First-principles data

When a 2D sheet of MoWS₄ is calculated with HSE06 (remark: doubtful: the step to a band edge, which was taken from another method's bands, may not hold here), the theoretical E_gap is 0.25 eV. We ran TASK on tetragonal Al₃GaN₄ (P-4m2) and found that its theoretical E_gap is 4.54 eV. As measured, Al0.75Ga0.25N (alloy, wurtzite, P63mc) has a band gap of 5.25 eV (film, 300 K, deep-UV photoluminescence). When trigonal ZrPCl (P3m1) (+1.6% biaxial strain in the (0001) plane, other dimensions held) is calculated with HSE06@PBE, the theoretical E_gap is 2.64 eV. We ran LDA on orthorhombic SiC₃ (Pmm2) (at 4 GPa) and found that its theoretical E_gap is 0.00 eV. When tetragonal Zr₂LaNaO₆ (P4/mmm) is calculated with PBE, the theoretical E_gap is 3.17 eV. We ran PBE on monoclinic Ni₂Cs₂Cl₃I₃ (Cm) (+0.5% uniaxial strain along [001]) and found that its theoretical E_gap is 0.73 eV. We ran PBEsol on Si2CGe (Cm) (+2.4% shear strain between [010] and [001]) and found that its theoretical E_gap is 0.00 eV. When monoclinic AlGaIn₂Se₆ (Cm) is calculated with PBE0@PBE, the theoretical E_gap is 2.48 eV. When monoclinic Al₂Ga₂InAs₅ (Cm) (-2% biaxial strain in the (001) plane) is calculated with r2SCAN, the theoretical E_gap is 1.36 eV. When TaSbO5 (I4mm) is calculated with PW91, the theoretical E_gap is 1.23 eV. When Si6GeSn5 (P3m1) is calculated with HSE06, the theoretical E_gap is 0.00 eV. When Mo2SSe3 (P-3m1) is calculated with HSE06@PBE, the theoretical E_gap is 0.88 eV. We ran HSE06@PBE on orthorhombic GaInP₂ (Pmn2₁) (+2% uniaxial strain along [100]) and found that its theoretical E_gap is 1.79 eV. In the lab, unstrained Ga0.5In0.5P (alloy, F-43m) shows a band gap of 1.9 eV (298 K, direct, random alloy (disordered Ga/In)). We ran GW (G0W0@PBE) on trigonal Cd₂SeTe (P3m1) and found that its theoretical E_gap is 0.94 eV. We ran optB86b-vdW on BaCaNb2O6 (P4/mmm) and found that its theoretical E_gap is 0.00 eV. When monoclinic NiCo₂PtB₄ (Pm) (-1.5% biaxial strain in the (100) plane) is calculated with PBEsol, the theoretical E_gap is 0.00 eV. When monoclinic HfTaSe₄ (P2/m) (+0.75% shear strain between [010] and [001]) is calculated with PBE+D3(BJ), the theoretical E_gap is 0.00 eV. When tetragonal PbCsI₃ (I4/mcm) (+3.6% uniaxial strain along [100]) is calculated with PBEsol, the theoretical E_gap is 1.33 eV. When monoclinic V₂CrNbTa₂C₄ (Pm) is calculated with WC, the theoretical E_gap is 0.00 eV. We ran PBEsol on BaPbTi2O6 (P4/mmm) and found that its theoretical E_gap is 1.85 eV. We ran PBE on wurtzite SiC (-3% uniaxial strain along [1-100]) and found that its theoretical E_gap is 1.99 eV. Experimentally, unstrained SiC (2H, P63mc) has a band gap of 3.33 eV. We ran revTPSS on rhombohedral SrRa₂P₂O₈ (R-3m) and found that its theoretical E_gap is 5.45 eV. When orthorhombic B₂NP (Cmm2) (at 1.5 GPa) is calculated with HSE06@PBE, the theoretical E_gap is 0.76 eV. We ran r2SCAN+D4 on trigonal In₄Te₂SeS (P3m1) (+6.75% shear strain between [0001] and [1-100]) and found that its theoretical E_gap is 0.42 eV. We ran GW (G0W0@PBE) on tetragonal TiBaO₃ and found that its theoretical E_gap is 3.29 eV. In the lab, TiBaO3 (P4mm) shows a band gap of 3.2 eV (tetragonal). We ran PBE0@PBE on rhombohedral Al₅BN₆ (R3) (-0.5% biaxial strain in the (0001) plane) and found that its theoretical E_gap is 6.54 eV. We ran HSE06@PBE on trigonal Nb₂SrBa₃O₉ (P-3m1) (+6.75% shear strain between [1-100] and [11-20]) and found that its theoretical E_gap is 4.71 eV. When tetragonal Sb₂O₅ (I4/mmm) is calculated with PBE, the theoretical E_gap is 0.00 eV. In the lab, Sb2O5 (phase not stated) shows a band gap of 3.0 eV (anodic passive film on the metal). We ran PBE0@PBE on monoclinic GeO₂ (C2/c) (-0.8% biaxial strain in the (001) plane) and found that its theoretical E_gap is 6.04 eV. Experimentally, unstrained GeO2 (rutile, P42/mnm) has a band gap of 4.68 eV (10 K, optical absorption). We ran HSEsol on MgPb2S2Se (P3m1) (on the lattice of MgCd2S2Se) and found that its theoretical E_gap is 0.73 eV. We ran LDA on monoclinic CdSb₄ (P2₁/c) and found that its theoretical E_gap is 0.00 eV. We ran HSE06@PBE on tetragonal InLiO₂ (P4/nmm) (+0.75% biaxial strain in the (001) plane) and found that its theoretical E_gap is 2.66 eV. In experiments on InLiO2 (I41/amd), the optical gap is 4.0 eV (from a Tauc plot, at an unstated temperature, by diffuse reflectance, on a powder).